At the LDA level, C4H5NO3 in P212121 (external pressure of 4 GPa) shows a computed direct gap Eg,dir of 3.997 eV. According to M06-SX, AuGaSe2 in P42/m has a computed direct gap Eg,dir of 4.036 eV and a median photon energy of the optical transitions of 7.038 eV. At the HSE06 level, Ba2AlSnP in P21/m shows a computed direct gap Eg,dir of 0.834 eV. At the HSE06 level, Cs3NbO2S2 in Imm2 (same cell size and shape as Cs3VO2S2) shows a computed direct gap Eg,dir of 4.227 eV. According to rVV10, C15H15N3O2 in P-1 (external pressure of 1 GPa) has a computed direct gap Eg,dir of 1.373 eV. At the HSE06 level, K3AlP2 in C2/c shows a computed direct gap Eg,dir of 1.942 eV. In the lab, AgAlS2 (I-42d) shows a band gap of 3.13 eV (single crystal, room-temperature gap). At the HSE12 level, chalcopyrite AgAlS2 shows a computed direct gap Eg,dir of 3.584 eV. At the HSE06 level, Ba4Ta2O9 in P63/m (external pressure of 12 GPa) shows a computed direct gap Eg,dir of 5.362 eV. According to DD-RSH-CAM, CuAl2S3I in Cm has a computed direct gap Eg,dir of 3.531 eV. At the HSE06+D3(BJ) level, Ti2PtS6 in C2/m (external pressure of 6 GPa) shows a computed direct gap Eg,dir of 0.385 eV. At the HSE06 level, KHSeO3 in P-1 shows a computed direct gap Eg,dir of 5.953 eV. At the HSE06@PBE level, In3Ga2AlP6 in Pm shows a computed direct gap Eg,dir of 1.897 eV. At the HSE06 level, C4H10Cl2N6O4Zn in P21/c (external pressure of 4 GPa) shows a computed direct gap Eg,dir of 6.209 eV. At the HSE06 level, K2Al2S3Te in C2 (same cell size and shape as Ag2Al2S3Te) shows a computed direct gap Eg,dir of 4.107 eV and a harmonic mean of the directional hole effective masses of 0.831 m_e. According to r2SCAN, Ag2PdO2 in Immm ((010) biaxial strain, ε = -1%) has a computed direct gap Eg,dir of 1.055 eV. According to GW (G₀W₀@r2SCAN), Nb2MoO8 in Cmm2 has a computed direct gap Eg,dir of 2.907 eV. According to PBEsol, Na2InAlS4 in I-4 has a computed direct gap Eg,dir of 2.623 eV. According to PBEsol, K4Cu2AsSb in Amm2 (-3% uniaxial strain along [100], other dimensions held) has a computed direct gap Eg,dir of 1.198 eV. Experimentally, unstrained CdS (P63mc) has a band gap of 2.42 eV. At the revM11 level, NaCl-type CdS ((111) biaxial strain, ε = +3.6%) shows a computed direct gap Eg,dir of 7.034 eV. At the HSE06@PBE level, SnSi3O8 in C2 ((001) biaxial strain, ε = +4.5%) (remark: doubtful: the cells may differ in a second way, such as a distortion that only some of them made, so their differences needn't come from the stated change) shows a computed direct gap Eg,dir of 5.535 eV. At the HSE06 level, Pb7SnSe8 in Fm-3m ((001) biaxial strain, ε = -1%) shows a computed direct gap Eg,dir of 0.268 eV, an energy difference ΔE with respect to the unstrained lattice of 2.662 meV per atom and a half-trace of the in-plane stress tensor (compression negative) of -1.474 GPa. According to HSE06, HgZn5Se2Te4 in P3m1 has a computed direct gap Eg,dir of 0.762 eV. According to HSE06, CsPF4 in C2 has a computed direct gap Eg,dir of 6.014 eV. At the AM05 level, CaC2 in I4/mmm shows a computed direct gap Eg,dir of 2.183 eV. At the HSE06 level, Sc2Sb2Se3Te3 in Pm (external pressure of 4 GPa) shows a computed direct gap Eg,dir of 0.656 eV. According to HSE06+D3(BJ), C10H6N2Se2 in P-1 has a computed direct gap Eg,dir of 0.755 eV. According to DD-RSH-CAM, C10Br8N2 in P21/c has a computed direct gap Eg,dir of 4.798 eV. Experiment gives unstrained LiAlSe2 (Pna21) a band gap of 3.6 eV (powder, optical band gap). According to DD-RSH-CAM, LiAlSe2 in I-42d (-0.8% [100] uniaxial strain) has a computed direct gap Eg,dir of 4.582 eV. At the HSE06 level, Zn2OCl2 in Fddd shows a computed direct gap Eg,dir of 3.978 eV and a harmonic mean of the directional hole effective masses of 1.347 m_e. According to r2SCANh, Ba2TlSbO6 in Fm-3m has a computed direct gap Eg,dir of 1.032 eV. Experiment gives ZnSb2O6 (P42/mnm) at ambient pressure a band gap of 3.35 eV (powder, UV-vis diffuse reflectance). At the HSE06 level, ZnSb2O6 in C2/m (external pressure of 10 GPa) shows a computed direct gap Eg,dir of 2.950 eV and a harmonic mean of the directional hole effective masses of 1.266 m_e. At the GW (G₀W₀@r2SCAN) level, C3H6CrN2O6 in P21/m shows a computed direct gap Eg,dir of 4.005 eV.